Calculated properties

CsNaMnH₆ [F4̄3m]
functional: PET-OMat-S+D3(BJ) (machine-learned potential)
mean atomic volume: 16.0 Å³/atom

Pd2AgLi [Fm-3m]
functional: PBE
mean atomic volume: 15.5 Å³/atom

TiVO₄ [Cmmm]
functional: PBEsol
mean atomic volume: 10.0 Å³/atom

HfZrS₂Se₂ [P1], P1 ordering, 67% unlike pairs
functional: r²SCAN
mean atomic volume: 32.2 Å³/atom

HfSiO₄ [P4̄2₁m], at 5 gigapascals
functional: r²SCAN
mean atomic volume: 9.8 Å³/atom
lab value: HfSiO4 (I41/amd) at ambient pressure: volume = 10.73 Å³/atom (diffraction)

TaNbCN [P3m1]
functional: PBE
mean atomic volume: 13.7 Å³/atom

CoFe [Cmmm], +1.5% uniaxial strain along [100]
functional: PBEsol
mean atomic volume: 11.1 Å³/atom
lab value: unstrained CoFe (Pm-3m): volume = 11.66 Å³/atom (diffraction)

Mo₂CoNi [Pmmm]
functional: PBE
mean atomic volume: 13.0 Å³/atom

Ta₂Al₃C₄ [P6₃/mmc], at 10 gigapascals
functional: r²SCAN
mean atomic volume: 10.7 Å³/atom

Sc₂TaNbO₈ [P2], uniaxial [001] strain of -0.75%
functional: PBEsol
mean atomic volume: 11.5 Å³/atom

LaTi₂SbO₆ [Cm], at 8 gigapascals
functional: SevenNet-l3i5 (machine-learned potential)
mean atomic volume: 12.1 Å³/atom

Sb2Te3 [R-3m]
functional: LDA
mean atomic volume: 31.4 Å³/atom
lab value: volume = 31.97 Å³/atom (302 K, diffraction)